Y5Ge2Sb [I4/mcm, #140] by r²SCAN => magnetisation μ0M 0.11 T, DOS spin polarization at EF 65 %
Mg8Pd2Pt [C2/m] by r²SCAN => DOS at the Fermi level 0.32 per eV per atom
C6H4Cl5NSTe2 [P-1, #2] by r2SCAN+rVV10 => atomic volume 18 Å3/atom; vs measured: volume 18.16 Å³/atom (296 K, diffraction)
MnCoPdAl [F-43m] by r²SCAN => Mn 3d projected DOS at the Fermi level (states/eV per Mn atom) 0.22, Co 3d projected DOS at the Fermi level (states/eV per Co atom) 0.18, Pd 4d projected DOS at the Fermi level (states/eV per Pd atom) 0.088, Al 3p projected DOS at the Fermi level (states/eV per Al atom) 0.22
AlGa2La3O9 [P-3m1, #164] by r²SCAN => band gap pressure coefficient 10.5 meV/GPa, theoretical dE_g/d ln V -2.13 eV, theoretical hydrostatic deformation potential of the lowest direct gap (dE/d ln V) -1.29 eV, bulk modulus (K) 204 GPa
BaCuTiS3 [Cmcm] by r²SCAN => Ti local moment 0.83 μB
NbSnSe2 [P63/mmc, #194] by r²SCAN => Sn 5s projected DOS at the Fermi level (states/eV per Sn atom) 0.084, Sn 5p projected DOS at the Fermi level (states/eV per Sn atom) 0.24, Nb 4d projected DOS at the Fermi level (states/eV per Nb atom) 0.64, Se 4p projected DOS at the Fermi level (states/eV per Se atom) 0.087
Cs2AsF8 [C2/m, #12] by r²SCAN => formation energy -2.5 eV per atom
In3Rh2 [P-3m1, #164] by r²SCAN => Rh 4d projected DOS at the Fermi level (states/eV per Rh atom) 0.78, In 5s projected DOS at the Fermi level (states/eV per In atom) 0.060, In 5p projected DOS at the Fermi level (states/eV per In atom) 0.43
Pd3Ca3Ge [Cmcm, #63] by r²SCAN => theoretical electronic band gap 0.0 eV
Pd2RhMo [R3m, #160] by r²SCAN => formation energy -0.1 eV per atom
C16H6O8Pb2 [C2/m, #12] by r2SCAN+rVV10 shifted to the HSE06 gap => threshold energy for direct absorption of 1 per micrometer 3.25 eV, theoretical E_onset − Eg 0.00 eV, threshold energy for direct absorption of 10 per micrometer 3.71 eV, direct-transition absorption coefficient α(589 nm) 0.00 per μm, maximum theoretical PV efficiency for a 0.5-micrometer-thick absorber (direct absorption only) 2.6 %
Cu3Mg9Sr [C2/m, #12] by r²SCAN => interband contribution to ε2 at 0.5 eV 136, interband contribution to ε2 at 0.75 eV 74, interband contribution to ε2 at 1 eV 44, interband contribution to ε2 at 1.25 eV 27, interband contribution to ε2 at 1.5 eV 21, interband contribution to ε2 at 2 eV 13
Ga3CuCe [I4mm, #107] by r²SCAN => color coordinate L* 80, color coordinate a* 1, b* 1, chroma in the CIE L*a*b* colour space 1
Nb2ZrCa3N6 [C2/m, #12] by r²SCAN => formation energy -1.5 eV per atom
C11H11ClFeSi [Cc, #9] by r²SCAN => r2SCAN band gap without spin-orbit coupling 3.21 eV
SnRh7 [Fm-3m, #225] by r²SCAN => interband contribution to ε2 at 0.5 eV 130, interband contribution to ε2 at 0.75 eV 63, interband contribution to ε2 at 1 eV 56, interband contribution to ε2 at 1.25 eV 48, interband contribution to ε2 at 1.5 eV 42, interband contribution to ε2 at 2 eV 23
RuCuO3 [Im-3, #204] by r²SCAN => distance between the nearest copper and oxygen atoms 1.90 Å, distance between the nearest ruthenium and oxygen atoms 1.98 Å
BN [P-6m2] by r2SCAN+rVV10 => elastic constant C11 931 GPa, elastic constant C12 205 GPa, elastic constant C13 -0.9 GPa, elastic constant C33 38.1 GPa, elastic constant C44 6.5 GPa
Ti2PdSe6 [C2/m, #12] by r2SCAN+rVV10 => worst-axis ρ0λ 240 ×10⁻¹⁶ Ω m²
BaC2O4·2H2O [P21/c, #14] by r2SCAN+rVV10 => hole mass 18° off the a-axis 5.0 m_e, hole eff. mass (18° from ab-plane normal) 17 m_e, b-axis hole effective mass 30 m_e
ScLa2Ca [P4/mmm, #123] by r²SCAN => Ca local moment 0.14 μB, La local moment 0.08 μB, Sc local moment -0.03 μB
C9H14BrCl3 [P-1, #2] by r2SCAN+rVV10 shifted to the HSE06 gap => threshold energy for direct absorption of 1 per micrometer 5.60 eV, theoretical E_onset − Eg 0.06 eV, threshold energy for direct absorption of 10 per micrometer 6.66 eV, direct-transition absorption coefficient α(589 nm) 0.00 per μm, maximum theoretical PV efficiency for a 0.5-micrometer-thick absorber (direct absorption only) 0.0 %
C6H7K2NO9S [P-1] by r2SCAN+rVV10 => me* (DOS) 10 m_e, effective conduction band density of states (300 K) 8e+20 cm⁻³, E_CB2 − E_CB1 0.06 eV, valence band DOS mass 16 m_e, effective density of states in the valence band at 300 K 1.6e+21 cm⁻³, energy separation ΔE to the next valence band 0.12 eV